DFT results

formula, symmetry, system, functional, remark, result, lab value
VCr2C2 (130), "Cmcm, No. 63", no spin, PBEsol, -, surface energy 2.4 J/m², -
YNi2In, "Pmma, No. 51", -, revTPSS, -, energy of formation -0.5 eV per atom, -
KV3O7, "Pmmn, No. 59", -, r2SCAN+U, -, energy of formation -2.4 eV per atom, -
CoNiSi4, "P4/mmm, No. 123", -, the RPA on formation and cohesion (on r2SCAN's orbitals), -, cohesive energy by the RPA 4.72 eV per atom, -
TiVN, "Pmn21, No. 31", -, r2SCAN, -, net moment 0.0 μB per atom, -
LiVMoO6 (001), "Cm, No. 8", -, r2SCAN, may be polar, surface energy 0.5 J/m², -
MnNi5, "C2/m, No. 12", -, r2SCAN, -, volume 11 Å³ per atom, -
MgGeAs2, I-42d, -, "a photovoltaic cell's simulation (drift-diffusion, with HSE06's gap and AMSET on r2SCAN's bands)", -, cell efficiency under the laser at 450 nm 38.45 %; fill factor under the laser at 450 nm 86 %; short-circuit current per watt under the laser at 450 nm 363 mA/W; open-circuit voltage under the laser at 450 nm 1.24 V, -
Y3C2, "P-3m1, No. 164", -, r2SCAN, -, density 4.54 g/cm³; energy above competing phases 11 meV/atom; cohesive energy 5.95 eV/atom; states at Fermi level 0.33 per eV per atom, -
BaSr2MgSi2O8, "P-3m1, No. 164", -, G0W0 with the Bethe-Salpeter equation (from r2SCAN), "estimated for the indirect exciton, with the direct one at 7.43 eV", theoretical optical gap by G0W0 and the Bethe-Salpeter equation 7.24 eV, -
olivine-type Mg2SnS4, -, -, r2SCAN, -, shear modulus 29 GPa; Young's modulus 73 GPa, -
Cd3BeTe4, "I-42m, No. 121", -, r2SCAN+rVV10, -, volume 31 Å³ per atom, -
MgPt2Si2, "C2/m, No. 12", -, r2SCAN, -, shear modulus 60 GPa; Young's modulus 158 GPa, -
Hf3TaGa2, Fmm2, (100) surface, r2SCAN, -, work function 4.6 eV, -
HoFe5Al7, Imm2, -, r2SCAN, 4f moments left out, largest atomic moment 2.68 μB; magnetisation 0.65 T; size of the spin polarisation at Fermi level 24 %; lead of parallel spins over the best other order 14 meV per magnetic atom, "HoFe5Al7 (alloy, I4/mmm): saturation moment per atom 0.1538 μB (2 K, magnetization along the easy [110] axis)"
Li4Ca3Si2N6, "C2/m, No. 12", -, r2SCAN, -, net moment 0.0 μB per atom, -
zinc-blende AlSb (331), -, -, r2SCAN, may be polar, surface energy 0.9 J/m², -
MgCrAs, "Amm2, No. 38", -, r2SCAN, -, shear modulus 45 GPa; Young's modulus 112 GPa, -
monoclinic K3YF6, -, -, r2SCAN+rVV10, -, energy of formation -3.6 eV per atom, -
Rb7O3F, "Cmcm, No. 63", -, r2SCAN, -, bulk modulus 25 GPa, -
K2TeS4, "C2/m, No. 12", -, r2SCAN+rVV10, -, net moment 0.0 μB per atom, -
FeOCl, Pmmn, -, r2SCAN+U+rVV10, -, density 3.62 g/cm³; energy above competing phases 1 meV/atom, "density 3.606 g/cm³ (single crystal, X-ray density)"
fluorite CeO2 (111), -, -, r2SCAN, -, ionization potential 6.6 eV, "CeO2 (Fm-3m): ionisation energy 7.55 eV (film, (111) face, photoelectron spectroscopy)"
ZrTiC (011), "Pmmn, No. 59", -, r2SCAN, -, work function 3.5 eV, -
ZrMoO4, "I41/amd, No. 141", -, r2SCAN+U, -, volume 11 Å³ per atom, -
BaSrMo2O6, "Fm-3m, No. 225", "u: 4.1, j: 0.1, double counting: following, bands: pbesol, kelvin: 600", "PBEsol+DMFT at 600 K with U = 4.1 eV and J = 0.1 eV, paramagnetic", -, "paramagnet's gap by DMFT 0.0 eV; mass enhancement by DMFT 1.32; electronic heat capacity coefficient γ by DMFT, per formula unit 13.2 mJ/(mol K²); paramagnet's largest lasting local moment along one axis by DMFT 0.24 μB; largest instantaneous local moment along one axis by DMFT 1.57 μB", -
Fe3Pd8, C2/m, (113) surface, r2SCAN, -, surface energy 1.6 J/m², -
delta-Ni2Al3, -, -, r2SCAN, -, bulk modulus 146 GPa, -
Sc3Ni2Ir, "P-3m1, No. 164", -, r2SCAN, -, density 7.69 g/cm³; energy above competing phases 3 meV/atom; cohesive energy 5.46 eV/atom; states at Fermi level 0.57 per eV per atom, -
LaBi5O9, "Cm, No. 8", -, QSGW with the vertex, -, band gap by QSGW with the vertex 2.78 eV; least direct gap by QSGW with the vertex 2.78 eV, -
CdHfO3, "Pnma, No. 62", -, DD-r2SCANH with spin-orbit coupling, -, excess of the least direct gap over the band gap by DD-r2SCANH 0.00 eV, -
CuAlGeS4, "I-4, No. 82", -, r2SCAN, -, volume 20 Å³ per atom, -